First-principles data

According to GGA-PBE, AlGa3NAs3 in Cm has a V/N of 19.9 Å³ per atom. According to GGA-PBEsol, orthorhombic indium(II) sulfide has a V/N of 23.0 Å³ per atom. Experiment gives InS (Pnnm) a volume of 23.29 Å³/atom (diffraction). At the SevenNet-0 (machine-learned potential) level, Hf2TiN3 in #139 shows a V/N of 11.1 Å³ per atom. At the SevenNet-l3i5 (machine-learned potential) level, bcc elemental iron shows a V/N of 11.5 Å³ per atom. As measured, it has a volume of 11.78 Å³/atom (diffraction). According to GGA-PBE, Ni5Li4Ga in #83 has a V/N of 11.4 Å³ per atom. At the GGA-PBE level, In4Ga4P2Sb3As3 in #5 shows a V/N of 28.1 Å³ per atom. At the SevenNet-l3i5 (machine-learned potential) level, LiAgF4 in #14 shows a V/N of 14.3 Å³ per atom. At the r²SCAN level, HfTi3N4 in C2/m shows a V/N of 10.1 Å³ per atom. At the WC level, MgSn2ZnO4 in #65 shows a V/N of 13.7 Å³ per atom. According to GGA-PBE, zinc tin trioxide (ZnSnO3) in #72 has a V/N of 17.8 Å³ per atom. According to r²SCAN, LiMoC2 in #166 has a V/N of 10.6 Å³ per atom. At the PET-OMat-S (machine-learned potential) level, TiMoSi2 in #31 shows a V/N of 14.5 Å³ per atom. At the r²SCAN level, ZnCdO2 in #123 shows a V/N of 11.6 Å³ per atom. At the GGA-PBE level, Ca2WSeO8 in #82 shows a V/N of 13.3 Å³ per atom. At the rev-vdW-DF2 level, Mo4SSe7 in #8 shows a V/N of 20.2 Å³ per atom. At the PET-OMat-S (machine-learned potential) level, InGa3N4 in #215 shows a V/N of 12.8 Å³ per atom. At the GGA-PBEsol level, Al2ScGaN4 in #8 shows a V/N of 9.3 Å³ per atom. According to PET-OMat-S (machine-learned potential), 211 MAX phase vanadium aluminium carbide has a V/N of 12.0 Å³ per atom. At the GGA-PBEsol level, Ba2CaReS6 in #87 shows a V/N of 24.0 Å³ per atom. At the MACE-MPA-0 (machine-learned potential) level, AlIn3Ga2As6 in #1 shows a V/N of 26.6 Å³ per atom. According to r²SCAN, Li9Bi2Sb in #71 has a V/N of 18.4 Å³ per atom. At the GGA-PBEsol level, Co3Ag3Sn2 in Pmm2 shows a V/N of 15.4 Å³ per atom. At the SevenNet-l3i5 (machine-learned potential) level, KNaNb2O6 in R3 shows a V/N of 13.4 Å³ per atom. According to PBE+D3, In3AlO6 in #146 has a V/N of 11.9 Å³ per atom. At the PET-OMat-S (machine-learned potential) level, anatase titanium(IV) oxide in #141 shows a V/N of 11.7 Å³ per atom. In the lab, it shows a volume of 11.36 Å³/atom (diffraction). At the PET-OMat-S (machine-learned potential) level, antifluorite dimagnesium silicide shows a V/N of 21.5 Å³ per atom. As measured, it has a volume of 21.22 Å³/atom (diffraction). At the Stillinger-Weber (force field) level, Zn2SeTe in #156 shows a V/N of 25.6 Å³ per atom. According to LAK, tiemannite (mercury(II) selenide) has a V/N of 31.5 Å³ per atom. Measurements on it find a volume of 28.15 Å³/atom (diffraction). At the PET-OMAD-S (machine-learned potential) level, TaNb3C2N2 in #139 shows a V/N of 10.7 Å³ per atom. At the GGA-PBEsol level, NaLiNb2O6 in #146 shows a V/N of 11.3 Å³ per atom. At the r²SCAN level, AlInGaPSb2 in #20 shows a V/N of 27.8 Å³ per atom. At the MACE-MPA-0 (machine-learned potential) level, LiCuS2 in #58 shows a V/N of 17.0 Å³ per atom.